Calculated properties

At the GGA-PBEsol level, the zirconium platinum gallium antimonide Zr₂Pt₂GaSb (space group I-42d) shows a mean atomic volume of 20.3 Å3/atom.
According to r2SCAN meta-GGA, wurtzite AlAs has a mean atomic volume of 22.9 Å3/atom. In the lab, AlAs (F-43m) shows a volume of 22.67 Å³/atom (diffraction).
At the DFT-LDA level, the vanadium gold carbide V₂AuC (space group R-3m) shows a mean atomic volume of 12.0 Å3/atom.
At the SevenNet-0 (machine-learned potential) level, the lanthanum lutetium oxide LaLu₃O₆ (space group Pmn2₁) ((100) biaxial strain, ε = -1%) shows a mean atomic volume of 12.7 Å3/atom.
At the DFT-LDA level, ordered AlAs₀.₂₅Sb₀.₇₅ (space group I-42m) shows a mean atomic volume of 26.7 Å3/atom.
According to DFT-LDA, intermetallic FeRh₃AlGa (space group I4/mmm) has a mean atomic volume of 12.8 Å3/atom.
According to MACE-MPA-0 (machine-learned potential), Ga₂SSe₂ (space group I4₁md) has a mean atomic volume of 28.8 Å3/atom.
At the GGA-PBEsol level, intermetallic Y₂ZnAl (space group P4/mmm) shows a mean atomic volume of 22.3 Å3/atom.
According to vdW-DF2, the iridium platinum silicide IrPt₃Si₈ (space group Pm-3m) has a mean atomic volume of 17.7 Å3/atom.
According to AM05, Ti₃MoC₂N₂ (space group Cmmm) has a mean atomic volume of 9.6 Å3/atom.
According to DFT-LDA, Li₂LaBiSeS₃ (space group Pm) has a mean atomic volume of 21.5 Å3/atom.
At the GGA-PBEsol level, Sr₂GeAl₇ (space group P-4m2) shows a mean atomic volume of 21.8 Å3/atom.
At the GFN1-xTB (tight binding) level, Ge4C (space group R3m) (+1% biaxial strain in the (0001) plane) shows a mean atomic volume of 20.1 Å3/atom.
At the SevenNet-l3i5+D3(BJ) (machine-learned potential) level, the magnesium cadmium zinc sulfide MgCdZnS₃ (space group R3m) shows a mean atomic volume of 22.2 Å3/atom.
At the HSE06 hybrid DFT level, Zr2TaSiC4 (space group P3m1) (+3% biaxial strain in the (11-20) plane) shows a mean atomic volume of 14.7 Å3/atom.
According to GGA-PBEsol, intermetallic TaAl₂ (space group Pmmn) has a mean atomic volume of 16.7 Å3/atom.